Simulation summary

r2SCAN gives the (10-11) surface of SrSbO3 (R-3) (remark: perhaps lowered by a distortion) a surface energy of 0.3 J/m². r2SCAN+U predicts that Li5CuO3 (Imm2, orthorhombic) has an energy of formation of -1.7 eV per atom. G0W0 from r2SCAN gives ScZrN2 (P4/mmm, tetragonal) a lifetime of electrons at 2 eV by G0W0 of 6.5 fs, an inelastic mean free path of electrons at 2 eV by G0W0 of 5.7 nm, an inelastic mean free path of electrons at 5 eV by G0W0 of 1.3 nm, a lifetime of holes at 2 eV by G0W0 of 6.6 fs and an inelastic mean free path of holes at 2 eV by G0W0 of 5.0 nm. G0W0 with spin-orbit coupling gives half-Heusler TiCoSb (F-43m) a computed band gap of 1.3 eV. r2SCAN+rVV10 gives TlAlW2O8 (P-3m1) a volume of 16 Å³ per atom. r2SCAN+U predicts that BaV2O6 (C2) has a shear modulus of 11 GPa and a Young's modulus of 30 GPa. r2SCAN predicts that the (211) face of CaMnB4 (Pbam, orthorhombic) has a work function of 3.8 eV. r2SCAN+rVV10 gives Si8BC8P (P3m1, trigonal) a free path beyond which half of the heat is carried at 300 K by the Boltzmann equation in r2SCAN of 485.8 nm and a share of the heat-carrying phonons' scattering that is by four-phonon collisions at 300 K by the Boltzmann equation in r2SCAN of 1.3 %. r2SCAN gives the (102) face of ZnGa2GeN4 (I-4, tetragonal) a surface energy of 2.0 J/m². r2SCAN predicts that the (100) face of Co17P8 (Fm-3m, cubic) has a work function of 5.2 eV. Boltzmann equation in PET-MAD, on a structure that the potential relaxed and DFT didn't gives YScB2O6 (R-3, rhombohedral) (temperature: 300) a mean lattice thermal conductivity at 300 K by the Boltzmann equation in a learned potential of 8.11 W/(m K), a lattice thermal conductivity in its best direction at 300 K by the Boltzmann equation in a learned potential of 8.61 W/(m K), a lattice thermal conductivity in its worst direction at 300 K by the Boltzmann equation in a learned potential of 7.86 W/(m K), a ratio of the best direction's lattice thermal conductivity to the worst's at 300 K by the Boltzmann equation in a learned potential of 1.09, a mean lattice thermal conductivity with one isotope of each element at 300 K by the Boltzmann equation in a learned potential of 8.19 W/(m K) and a mean width of the phonons, as a share of their frequency, at 300 K by the Boltzmann equation in a learned potential of 1.85 %. Measurements on YB4 (phase not stated) find a work function of 3.2 eV (1530 to 1890 K, Richardson value, powder cathode on Ta after conditioning, thermionic emission). r2SCAN gives the (211) face of yttrium tetraboride (P4/mbm, tetragonal) a work function of 4.3 eV. r2SCAN predicts that the (10-11) face of Li8Sb (P-3m1, trigonal) has a surface energy of 0.6 J/m². As measured, Ti2In5 (P4/mbm) has a band gap of 0 eV (metallic, no gap). r2SCAN gives Ti2In5 (P4/mbm, tetragonal) a computed band gap of 0.0 eV. Boltzmann equation in the hybrid HSE06 predicts that MgW6O12 (R3, rhombohedral) (temperature: 300) has a mean lattice thermal conductivity at 300 K by the Boltzmann equation in HSE06 of 10.58 W/(m K), a lattice thermal conductivity in its worst direction at 300 K by the Boltzmann equation in HSE06 of 8.47 W/(m K), a ratio of the best direction's lattice thermal conductivity to the worst's at 300 K by the Boltzmann equation in HSE06 of 1.75, a mean width of the phonons, as a share of their frequency, at 300 K by the Boltzmann equation in HSE06 of 1.10 % and a share of the lattice thermal conductivity that is tunnelling between modes at 300 K by the Boltzmann equation in HSE06 of 1.57 %. r2SCAN+rVV10 gives K3Cu3SeS2 (Cmcm, orthorhombic) a density of 3.80 g/cm³, an energy above competing phases of 20 meV/atom and a cohesive energy of 3.50 eV/atom. r2SCAN+U gives TlPb2Mg2V3O12 (I41/acd) a net moment of 0.0 μB per atom. r2SCAN+U gives Ti2V3O10 (Pmn2_1, orthorhombic) a density of 4.47 g/cm³ and an energy above competing phases of 19 meV/atom. PBEsol gives Th2Pt2Au2InSn (P-3m1) a shear modulus of 34 GPa and a Young's modulus of 95 GPa. r2SCAN+rVV10 predicts that InGaN2 (Pna2_1, orthorhombic) has a net moment of 0.0 μB per atom. HSE06 gives CsRh5S8 (C2/m, monoclinic) a computed least direct gap of 1.74 eV. r2SCAN gives FeAl4N5 (I-4, tetragonal) a bulk modulus of 203 GPa. r2SCAN gives RuBe3 (I4/mmm, tetragonal) a computed band gap of 0.0 eV. r2SCAN gives tetragonal ZrOS (P4/nmm) a shear modulus of 93 GPa and a Young's modulus of 238 GPa. r2SCAN gives Ag6PbSnGe6Si2P12 (Cm, monoclinic) a net moment of 0.0 μB per atom. a thermal average over PBEsol's bands (fitted to HSE06's) predicts that 2H-silver gallium oxide (carriers: holes) has a holes' conductivity mass on HSE06's bands of 1.592 mₑ. HSE06 predicts that CaCd(CN2)2 (R-3m, rhombohedral) has a computed band gap of 4.2 eV. r2SCAN, on the structure from HSE06, of the electrons alone, at long wavelengths gives CsTl4InAl4Ge5O20 (P-4, tetragonal) a refractive index in r2SCAN of 1.685 and a birefringence in r2SCAN of 0.041. In experiments on CoO2 (Cm), the volume is 10.12 Å³/atom (diffraction). r2SCAN+U gives O1-CoO2 (P-3m1) a volume of 10 Å³ per atom. r2SCAN predicts that Rb2CuAl3Te6 (C2/c, monoclinic) (temperature: 300) has a lattice thermal conductivity along c at 300 K by the Boltzmann equation in r2SCAN of 0.30 W/(m K). HSE06 gives Be4SeS3 (I-42m, tetragonal) a computed least direct gap of 3.85 eV, a computed band gap with spin-orbit coupling of 3.64 eV, a density of 2.93 g/cm³ and an energy above competing phases of 10 meV/atom. HSE06 gives InGa7N8 (P3m1) a net moment of 0.0 μB per atom.